La5AuS8 (I-4)
functional: PBEsol
formation energy: -1.9 eV per atom

yttrium indium oxide (Pna2<sub>1</sub>, No. 33), keeping the BiInO<sub>3</sub> lattice
functional: vdW-DF-cx
theoretical band gap: 2.2 eV
measured: unstrained YInO3 (P63cm): band gap 3.8 eV (powder, diffuse reflectance edge)

Zn<sub>2</sub>TiSnO<sub>6</sub> (R3, No. 146)
functional: r2SCAN+D3(BJ)
static k value: 19

Ba<sub>2</sub>CoZnN (P4/mmm, No. 123)
functional: SevenNet-l3i5 (machine-learned potential)
formation energy: -0.3 eV per atom

IrCu<sub>3</sub> (P6<sub>3</sub>/mmc, No. 194)
functional: r2SCAN
electron-phonon resistivity at 300 K: 18 uOhm cm

T′-lanthanum cuprate (I4/mmm, No. 139), under biaxial strain of -1% in the (001) plane
functional: HSE06
density of states within about 0.2 eV of the Fermi energy: 0.083 states/eV per atom

PbHfSe<sub>3</sub> (P-1, No. 2)
functional: r2SCAN
formation energy: -1.1 eV per atom

Mg2YBiO6 (R3)
functional: PET-OMat-S (machine-learned potential)
single-crystal elastic constant C44: 66.86 GPa
Poisson's ratio (Hill): 0.274
longitudinal sound speed in the polycrystalline material: 6.017 km/s
transverse acoustic velocity v<sub>T</sub> in polycrystalline form: 3.358 km/s
θ<sub>D</sub>^el: 477.7 K

LuRhAu<sub>2</sub> (P4/mmm, No. 123), keeping the ScRhAu<sub>2</sub> lattice
functional: SCAN
theoretical band gap: 0.0 eV

CsOsF6 (R-3), +3% uniaxial strain along [1-100]
functional: HSE06
remark: without LO-TO splitting
highest-frequency Γ mode without LO–TO splitting: 691 cm⁻¹

CuAl<sub>5</sub> (P-3m1, No. 164), keeping the AgAl<sub>5</sub> lattice
functional: r2SCAN
out-of-plane (c-axis) ρλ product: 8.559 10⁻¹⁶ Ω m²

Hg<sub>4</sub>Sn<sub>3</sub>PbS<sub>4</sub> (P3m1, No. 156)
functional: PBEsol
remark: doubtful: the cell and its end members may not have kept one structure
excess enthalpy over a mechanical mixture of P3m1 HgSnS and P3m1 HgPbS: -5.159 meV atom⁻¹

Ga<sub>3</sub>Al<sub>2</sub>BAs<sub>6</sub> (P3m1, No. 156), under biaxial strain of -0.8% in the (0001) plane
functional: PBEsol
volume: 21 A^3/atom

LaLuP2 (P4/mmm)
functional: PBEsol
volume: 24 A^3/atom

chalcopyrite silver indium diselenide (I-42d, No. 122)
functional: PBEsol
formation energy: -0.4 eV per atom
measured: formation enthalpy -241.8 kJ/mol

NaBaAs (P6<sub>3</sub>/mmc, No. 194)
functional: PET-OMat-S (machine-learned potential)
single-crystal elastic constant C11: 34.30 GPa
single-crystal elastic constant C12: 44.45 GPa
single-crystal elastic constant C13: 10.67 GPa
single-crystal elastic constant C33: 62.28 GPa
single-crystal elastic constant C44: 18.01 GPa

HfAuLi<sub>2</sub> (F-43m, No. 216)
functional: SevenNet-l3i5 (machine-learned potential)
formation energy: -0.1 eV per atom

Ta<sub>5</sub>Ge (Cmmm, No. 65), keeping the Ta<sub>5</sub>Sn lattice
functional: HSE06
remark: without LO-TO splitting
highest-frequency Γ mode without LO–TO splitting: 185 cm⁻¹

ScPd<sub>2</sub>Ag (P4/mmm, No. 123)
functional: rVV10
theoretical band gap: 0.0 eV

Al<sub>3</sub>AsSb<sub>2</sub> (I-4m2, No. 119), under biaxial strain of -3.6% in the (001) plane
functional: PET-OMAD-S+D3(BJ) (machine-learned potential)
volume: 25 A^3/atom

CoPtH6 (R-3)
functional: PBEsol
net magnetic moment μ: 0.1 μB per atom

potassium hexafluoroantimonate(V) (R-3, No. 148)
functional: optB88-vdW
volume: 15 A^3/atom

Ti3C2As (P63/mmc)
functional: PBEsol
electron-phonon resistivity at 300 K: 39 uOhm cm

Hf<sub>3</sub>ScCo<sub>2</sub> (Fmm2, No. 42)
functional: PBEsol
density of states within about 0.4 eV of the Fermi energy: 1.062 states/eV per atom
frequency of the highest optical mode at Γ in the computed cell: 241.1 cm⁻¹
excess enthalpy over a mechanical mixture of I4/mcm Sc<sub>2</sub>Co and I4/mcm Hf<sub>2</sub>Co: 17.07 meV atom⁻¹